| formula | symmetry | case | method | remark | result | experiment |
|---|---|---|---|---|---|---|
| ordered Cd0.2Mg0.8S | R3m | - | PET-MAD-S 1.6 (machine-learned potential) | - | lowest optical phonon at the zone centre (negative if imaginary) 39.76 cm⁻¹ | - |
| Ge3As4 | P31c | - | MACE-MPA-0 (machine-learned potential) | - | lowest optical phonon at the zone centre (negative if imaginary) 27.63 cm⁻¹ | - |
| CaHgOS | P63mc | - | r2SCAN meta-GGA | - | lowest optical phonon at the zone centre (negative if imaginary) 10.24 cm⁻¹ | - |
| LiLaTi2O6 | P4/mmm | - | SevenNet-l3i5 (machine-learned potential) | - | lowest optical phonon at the zone centre (negative if imaginary) -207.9 cm⁻¹ | - |
| 2H-tungsten diselenide | - | under uniaxial strain of +1% in the [11-20] direction | CHGNet 0.3.0+D3(BJ) (machine-learned potential) | - | lowest optical phonon at the zone centre (negative if imaginary) 15.78 cm⁻¹ | - |
| ordered PbS0.5Se0.5 | P3m1 | - | GGA-PBEsol | - | lowest optical phonon at the zone centre (negative if imaginary) 32.30 cm⁻¹ | - |
| Cd2GeSiO6 | R3 | - | SevenNet-0 (machine-learned potential) | - | lowest optical phonon at the zone centre (negative if imaginary) 102.5 cm⁻¹ | - |
| NiSnS2 | P-3m1 | - | MACE-MPA-0 (machine-learned potential) | - | lowest optical phonon at the zone centre (negative if imaginary) 41.75 cm⁻¹ | - |
| Ba3O2Te | I4/mmm | - | GGA-PBEsol | - | lowest optical phonon at the zone centre (negative if imaginary) -141.7 cm⁻¹ | - |
| antifluorite dirhodium phosphide | - | - | GGA-PBEsol | - | lowest optical phonon at the zone centre (negative if imaginary) 252.9 cm⁻¹ | - |
| rutile titania | - | under biaxial strain of +2.4% in the (100) plane | GGA-PBEsol | - | lowest optical phonon at the zone centre (negative if imaginary) -114.7 cm⁻¹; mean electronic relative permittivity 8.145; long-wavelength refractive index (mean over directions) 2.854 | unstrained TiO2 (P42/mnm): electronic permittivity 6.34 (average over crystal directions); unstrained TiO2 (rutile, P42/mnm): refractive index 2.72 |
| α-SnO | P4/nmm | - | DFT-LDA | - | lowest optical phonon at the zone centre (negative if imaginary) 116.3 cm⁻¹ | - |
| Ga2TeSe | R3m | - | PBE+D3(BJ) | - | lowest optical phonon at the zone centre (negative if imaginary) 51.00 cm⁻¹ | - |
| Ca2SnZrO6 | Fm-3m | under an applied pressure of 15 GPa | rigid-ion Morse (force field) | - | lowest optical phonon at the zone centre (negative if imaginary) -254.9 cm⁻¹ | - |
| V3Zn | Pmm2 | - | GGA-PBEsol | - | lowest optical phonon at the zone centre (negative if imaginary) -143.4 cm⁻¹ | - |
| GaB3N2P2 | Cm | - | GFN1-xTB (tight binding) | - | lowest optical phonon at the zone centre (negative if imaginary) 146.7 cm⁻¹ | - |
| Zn2SSe | P3m1 | -1.5% uniaxial strain along [11-20] | GGA-PBE | - | lowest optical phonon at the zone centre (negative if imaginary) 56.64 cm⁻¹ | - |
| 15R-silicon carbide | - | under biaxial strain of +1% in the (0001) plane | GGA-PBEsol | - | lowest optical phonon at the zone centre (negative if imaginary) 161.5 cm⁻¹; mean electronic relative permittivity 7.231; long-wavelength refractive index (mean over directions) 2.689; birefringence (extraordinary less ordinary index) 0.035 | SiC (15-layer polytype, R3m): size of the birefringence 0.0474 (doped, at 584 nm, interference fringes in a prism); unstrained SiC (15R, R3m): electronic permittivity 6.52 (in the basal plane, 300 K), refractive index 2.6467 (at 589.5 nm, in the basal plane, 300 K) |
| SnGeSeTe | R3m | - | DFT-LDA | - | lowest optical phonon at the zone centre (negative if imaginary) 70.25 cm⁻¹ | - |
| cubic STO | - | - | DFT-LDA | - | lowest optical phonon at the zone centre (negative if imaginary) 22.36 cm⁻¹; mean electronic relative permittivity 6.319 | electronic permittivity 6.1 (refractive index squared) |
| 3R-molybdenum disulphide | R3m | [0001], [11-20] shear strain component = +0.75% | GFN1-xTB (tight binding) | doubtful: it relaxed to a cell whose proportions differ from the given one's by over 8% | lowest optical phonon at the zone centre (negative if imaginary) 239.6 cm⁻¹ | - |
| NaLaTi2Se6 | P4/mmm | - | MACE-MPA-0 (machine-learned potential) | - | lowest optical phonon at the zone centre (negative if imaginary) -60.15 cm⁻¹ | - |
| LiPtAgGa | F-43m | - | GGA-PBE | - | lowest optical phonon at the zone centre (negative if imaginary) 124.1 cm⁻¹ | - |
| WSeTe | - | two-dimensional (2D) nanosheet, biaxially strained in plane by +2% | GGA-PBE | - | lowest optical phonon at the zone centre (negative if imaginary) 134.7 cm⁻¹ | - |
| Ga5P3As2 | R3m | - | MACE-MPA-0 (machine-learned potential) | - | lowest optical phonon at the zone centre (negative if imaginary) 49.34 cm⁻¹ | - |
| HfTa3Si4 | Pm | - | PET-MAD-S 1.6 (machine-learned potential) | - | lowest optical phonon at the zone centre (negative if imaginary) 112.1 cm⁻¹ | - |
| antimony(III) telluride | - | two-dimensional (2D) nanosheet, uniaxially strained by +1.6% along a shortest lattice vector, transverse dimensions unchanged | PET-OMat-S (machine-learned potential) | - | lowest optical phonon at the zone centre (negative if imaginary) 44.29 cm⁻¹ | - |
| GaB3P4 | P-43m | - | PBE+D3(BJ) | - | lowest optical phonon at the zone centre (negative if imaginary) 173.5 cm⁻¹ | - |
| PZT 50/50 | R3m | - | GGA-PBEsol | - | lowest optical phonon at the zone centre (negative if imaginary) -67.25 cm⁻¹; mean electronic relative permittivity 6.913; long-wavelength refractive index (mean over directions) 2.629; birefringence (extraordinary less ordinary index) -0.095 | PbZr0.5Ti0.5O3 (alloy, P4mm): refractive index 2.54 (film, ellipsometry at 633 nm); PbZr0.5Ti0.5O3 (perovskite, P4mm): electronic permittivity 5.64 (film, spectroscopic ellipsometry) |
| Ba4Zr3SnO12 | P4/mmm | under biaxial strain of +1% in the (001) plane | GGA-PBEsol | - | lowest optical phonon at the zone centre (negative if imaginary) 55.30 cm⁻¹ | - |
| TlAl2CP | P4mm | - | DFT-LDA | - | lowest optical phonon at the zone centre (negative if imaginary) 70.39 cm⁻¹ | - |
| MoSnS4 | P2/m | - | vdW-DF | - | lowest optical phonon at the zone centre (negative if imaginary) -88.93 cm⁻¹ | - |